Calculated properties

compound & space group & measured & method & unit cell dimension a [Å] & length of lattice vector b [Å] & unit-cell parameter c [Å] \\
\hline
Co2Si & Pnma & a = 4.918, b = 3.738, c = 7.109 Å (diffraction, on the paper's own axes) & GGA-PBEsol & 4.807 & 3.670 & 6.972 \\